Simulation summary

We ran HSE06@PBE on GeO4Si (space group No. 31) (+2.4% (001) biaxial strain) and found that its calculated smallest direct gap is 4.400 eV.
We ran BLYP on MoSeTe (space group Imm2) (Imm2 order with 65% unlike pairs) and found that its mean electron mass is 0.62 electron masses.
We ran PW91 on In2GaAlO6 (space group P-6m2) and found that its mean electron mass is 0.24 electron masses.
When LiYF4 (space group R-3m) is calculated with PBE, the energy of formation is -3.61 eV per atom.
When CaAl2TiO6 (space group I-42m) is calculated with PBEsol+U, the calculated band gap is 1.59 eV.
When cubic NNb is calculated with AM05, the volume is 10.7 Å³ per atom. Experimentally, it has a volume of 10.47 Å³/atom (diffraction).
When Sr2FeNbO6 (space group P4/mmm) is calculated with r²SCAN, the volume is 12.7 Å³ per atom.
We ran r²SCAN on La2MgPb (space group P63/mmc) and found that its density of states within about 0.2 eV of the Fermi level is 0.700 states/eV per atom.
We ran PBE on CuH3Zn (space group No. 221) (at 3 gigapascals) and found that its volume is 8.4 Å³ per atom.
We ran PBEsol on BiO6Sr2Ta (space group No. 38) (at 1.5 gigapascals) and found that its lattice constant a is 8.106 Å, its lattice constant b is 6.169 Å, its density is 6.862 g/cm³, its mean distance to the nearest neighbour is 2.076 Å, its shortest distance from Bi to its first shell of neighbours is 2.205 Å and its change in volume is -3.365 %.
When C5Ti4W (space group No. 166) is calculated with PBEsol, the density of states within about 0.2 eV of the Fermi level is 0.246 states/eV per atom.
When Cl7ISr4 (space group No. 6) is calculated with LDA, the elastic Debye temperature is 233.5 K.
We ran PBEsol on BiNbO6Sr2 (space group No. 25) (remark: doubtful) and found that its hole mass (harmonic mean over directions) is 1.146 m_e.
When AlSb (space group Pmmn) is calculated with r²SCAN (remark: doubtful), the density of states within about 0.4 eV of the Fermi level is 0.472 states/eV per atom.
We ran PBE on AlInN10Sc8 (space group No. 166) (at 9 gigapascals) and found that its volume is 10.9 Å³ per atom.
We ran PBE on Cl2INa3 (space group No. 164) (+0.8% (0001) biaxial strain) and found that its strain normal to the (0001) plane is -0.660 %.
We ran PBEsol on AsCu3 (space group No. 194) (remark: doubtful) and found that its density of states within about 0.2 eV of the Fermi level is 0.123 states/eV per atom.
When CuPt-ordered AlAs2Ga (+2.4% (0001) biaxial strain) is calculated with SCAN, the calculated band gap is 0.69 eV.
When MnPd (space group No. 166) is calculated with PBEsol (remark: not the ground state), the net moment is 2.13 μB per atom.
When Ga3AlN4 (space group Pm) is calculated with PBEsol+D3, the calculated smallest direct gap is 2.482 eV. Experiment gives Ga3AlN4 (alloy, P63mc) a band gap of 3.95 eV (film, 106 nm, 300 K, spectroscopic ellipsometry).
When wurtzite InSb (space group P63mc) is calculated with revPBE, the volume is 37.8 Å³ per atom. In experiments on InSb (F-43m), the volume is 34.12 Å³/atom (diffraction).
When Mg4O7Zn3 (space group No. 8) (uniaxial strain ε = +3% along [001]) is calculated with LDA, the mean electron mass is 0.27 electron masses.
When MgO3Zn2 (space group No. 8) (+1% (001) biaxial strain) is calculated with PBE, the volume is 12.4 Å³ per atom.
We ran PBEsol on beta-N4Si3 (uniaxial strain ε = +0.5% along [0001]) and found that its volume is 10.6 Å³ per atom. In the lab, unstrained N4Si3 (P63/m) shows a volume of 10.39 Å³/atom (200 K, diffraction).